Calculated properties

| formula | symmetry | lab value | theory | remark | result |
|---|---|---|---|---|---|
| CoCu$_2$Ni | I-4m2, #119 | - | EAM (force field) | - | Voigt–Reuss–Hill shear modulus 68.02 GPa; modulus of elasticity (Hill average) 176.6 GPa; C11 194.3 GPa; C12 119.8 GPa; C13 121.7 GPa; C33 196.2 GPa |
| C$_6$NbTa$_2$V$_3$ | P-6, #174 | - | PET-OMAD-S (machine-learned potential) | - | Voigt–Reuss–Hill shear modulus 111.4 GPa; modulus of elasticity (Hill average) 292.3 GPa; C11 382.6 GPa; C12 210.3 GPa; C13 145.2 GPa; C33 572.4 GPa |
| C$_5$Ta$_8$ | R-3m, #166 | - | MACE-MPA-0 (machine-learned potential) | - | Voigt–Reuss–Hill shear modulus 105.0 GPa; modulus of elasticity (Hill average) 279.4 GPa; C11 472.0 GPa; C12 188.5 GPa; C13 185.0 GPa; C33 417.5 GPa |
| akimotoite (magnesium metasilicate) | R-3, #148 | shear modulus 132 GPa (ilmenite structure, 298 K, isotropic average), C11 472 GPa (ilmenite, single crystal), C12 168 GPa (ilmenite structure, 298 K), C13 70 GPa (ilmenite, single crystal), C33 368 GPa (single crystal, Brillouin spectroscopy at room conditions); MgSiO3 (phase not stated): Young's modulus 90 GPa (ceramic) | rigid-ion Morse (force field) | - | Voigt–Reuss–Hill shear modulus 76.74 GPa; modulus of elasticity (Hill average) 202.8 GPa; C11 361.6 GPa; C12 154.0 GPa; C13 81.83 GPa; C33 353.8 GPa |
| BiSbSeTe$_2$ | R3m, #160 | - | PET-OMat-S+D3(BJ) (machine-learned potential) | - | Voigt–Reuss–Hill shear modulus 22.25 GPa; modulus of elasticity (Hill average) 57.18 GPa; C11 82.70 GPa; C12 26.36 GPa; C13 33.39 GPa; C33 53.49 GPa |
| SnSi3Ge4 | P-43m | - | GFN1-xTB (tight binding) | - | Voigt–Reuss–Hill shear modulus 32.14 GPa; modulus of elasticity (Hill average) 84.34 GPa; enthalpy of mixing ΔH$_{mix}$ from the F-43m end members SnGe and SiGe -25.59 meV atom⁻¹ |
| AsIn$_2$Sb | P-4m2, #115 | - | DFT-PBE | doubtful: the k-mesh, or the interpolation on it, may be too coarse | Voigt–Reuss–Hill shear modulus 18.22 GPa; modulus of elasticity (Hill average) 47.76 GPa; isotropic Poisson ratio (VRH) 0.310; longitudinal sound speed in the polycrystalline material 3.516 km s⁻¹; S-wave velocity of the polycrystalline material 1.843 km s⁻¹; θ$_D$ from the mean sound velocity 191.4 K |
| Hg$_4$S$_3$Te | P-43m, #215 | - | DFT-PBEsol | doubtful | Voigt–Reuss–Hill shear modulus 11.87 GPa; modulus of elasticity (Hill average) 33.19 GPa; isotropic Poisson ratio (VRH) 0.398; longitudinal sound speed in the polycrystalline material 3.015 km s⁻¹; S-wave velocity of the polycrystalline material 1.242 km s⁻¹; θ$_D$ from the mean sound velocity 138.3 K |
| cubic vacancy-ordered double perovskite rubidium hexaiodostannate | - | - | DFT (LDA) | doubtful | Voigt–Reuss–Hill shear modulus 4.69 GPa; modulus of elasticity (Hill average) 12.89 GPa; C11 18.77 GPa; C12 16.31 GPa; C44 10.45 GPa; isotropic Poisson ratio (VRH) 0.375 |
| Y2Sc5InN8 | Cmmm | - | DFT-PBEsol | - | Voigt–Reuss–Hill shear modulus 134.6 GPa; modulus of elasticity (Hill average) 328.0 GPa; isotropic Poisson ratio (VRH) 0.219 |
| B$_3$LiMg$_4$N$_6$ | Im-3m, #229 | - | PET-OMat-S (machine-learned potential) | - | Voigt–Reuss–Hill shear modulus 50.81 GPa; modulus of elasticity (Hill average) 129.3 GPa; C11 199.0 GPa; C12 42.64 GPa; C44 37.82 GPa; maximum zone-centre vibrational frequency of the computational cell 1858 cm-1 |
| LaSc2BiO6 | R3 | - | SevenNet-l3i5 (machine-learned potential) | - | Voigt–Reuss–Hill shear modulus 58.09 GPa; modulus of elasticity (Hill average) 149.0 GPa; C11 231.8 GPa; C12 111.3 GPa; C13 65.29 GPa; C33 135.8 GPa |